Computed values

MgNi3 (P-4m2), neutral Mg-on-Ni antisite (16-fold site), 24-atom cell, Mg-rich by r²SCAN -> formation energy E_f -1.32 eV
kesterite Cu2ZnGeS4 (I-4), point defect Ir_Ge, 1 out of 4 by r²SCAN (remark: doubtful) -> total spin moment ms of the cell 1 μB, largest local magnetic moment (spin contribution) 0.465 μB
La2Pd4AuSb3 (C222), point defect Cd_Sb (4-fold site), 1 out of 9 by r2SCAN+SOC (remark: doubtful: it includes the strain energy of another functional's geometry) -> substitution energy 0.87 eV
CoFe (Pm-3m) by PET-OMat-S (machine-learned potential) -> cell volume per atom 11.5 Å^3/atom [measured: volume = 11.66 Å³/atom (diffraction)]
PdNiCu2 (R-3m) by EAM (force field) (remark: without LO-TO splitting) -> top zone-centre optical mode 271 cm⁻¹
ZrAl8B18 (R-3m), distant dopant pair by HSE -> density of states within about 0.4 eV of the Fermi energy 0.109 states/eV per atom
Ag2TlAsS4 (I222), (010) surface, slab thickness = 13.6 Å by MACE-MPA-0 (machine-learned potential) -> specific surface energy 0.10 J m⁻²
Ti3CrRu4 (P4/mmm), (110) surface, slab thickness = 4.3 Å by GGA-PBEsol -> work function φ 4.46 eV